DFT results

We ran r2SCAN meta-GGA on a two-dimensional structure of SnSSe (+2.4% uniaxial strain along a shortest lattice vector) (remark: doubtful) and found that its EA is 5.54 eV.
We ran DFT (PBE) on a sheet of SbAsSeTe2 and found that its EA is 4.29 eV.
We ran MACE-MPA-0 (machine-learned potential) on tetragonal Hf₃CrC₂N₂ (P4mm) (remark: without LO-TO splitting) and found that its highest optical phonon frequency at Γ is 595 cm⁻¹.
We ran DFT-LDA on NiSb2 (Pnnm) (+1.6% biaxial strain in the (010) plane) and found that its density of electronic states g(E) within roughly 0.2 eV on either side of the Fermi level is 0.428 states/eV per atom.
We ran DFT (PBEsol) on orthorhombic FeCoB₂ (Pmc2₁) (-1.2% biaxial strain in the (001) plane) and found that its density of electronic states g(E) within roughly 0.2 eV on either side of the Fermi level is 0.569 states/eV per atom, its spin polarization near EF is -59.19 %, its largest local spin magnetic moment μ_spin is 1.040 μ_B, its elastic strain energy is 3.302 meV atom⁻¹ and its half-trace of the in-plane stress tensor (compression negative) is -5.818 GPa.
When rhombohedral aluminum(III) oxide (Al₂O₃) (R3m) (+0.75% biaxial strain in the (0001) plane) is calculated with rigid-ion Morse (force field), the volume per atom is 8.9 A^3/atom. Experimentally, unstrained Al2O3 (R-3c) has a volume of 8.47 Å³/atom (diffraction).
We ran DFT (PBEsol) on trigonal BeGeBi₂ (P3m1) and found that its crystal density is 7.539 g cm⁻³, its mean NN distance is 2.580 Å, its lattice parameter along the a axis is 4.260 Å, its c-axis length is 7.003 Å and its average distance from the Bi site to its 4 nearest neighbors is 2.638 Å.
We ran DFT (PBEsol) on monoclinic ZrHfSiO₆ (P2) and found that its shortest O–X distance (X in the first shell) is 1.630 Å and its first-shell O bond distance (max.) is 1.948 Å.
We ran DFT-LDA on tetragonal ordered Mg₀.₇₅Zn₀.₂₅O (P4/mmm) (-1.5% uniaxial strain along [001]) and found that its static dielectric constant ε0 is 11.8.
When monoclinic YScTa₂O₈ (C2) (+1.5% biaxial strain in the (001) plane) is calculated with DFT (PBE), the elastic strain energy is 3.163 meV atom⁻¹ and the half-trace of the in-plane stress tensor (compression negative) is 3.071 GPa.
We ran PET-OMat-S (machine-learned potential) on monoclinic Cu₂CdZnO₄ (Cm) and found that its lowest optical phonon frequency at Γ (imaginary shown as negative) is 55.08 cm⁻¹.
We ran GFN1-xTB (tight binding) on monoclinic InGaAl₂P₄ (Pm) (Pm order with 62% unlike pairs) and found that its volume per atom is 22.7 A^3/atom.
We ran DFT (PBE) on MoGeSi (I4mm) (+1% biaxial strain in the (001) plane) and found that its theoretical bandgap is 0.00 eV.
We ran PET-OMAD-S (machine-learned potential) on monoclinic AlSc₂GaN₄ (C2/m) and found that its lowest optical phonon frequency at Γ (imaginary shown as negative) is 155.1 cm⁻¹.
When orthorhombic CoRhO₃ (Cmcm) is calculated with PBE+U, the volume per atom is 11.0 A^3/atom.
We ran DFT (PBE) on hexagonal Pd₆MoSi₆ (P6/mmm) and found that its enthalpy of formation is -0.26 eV atom⁻¹.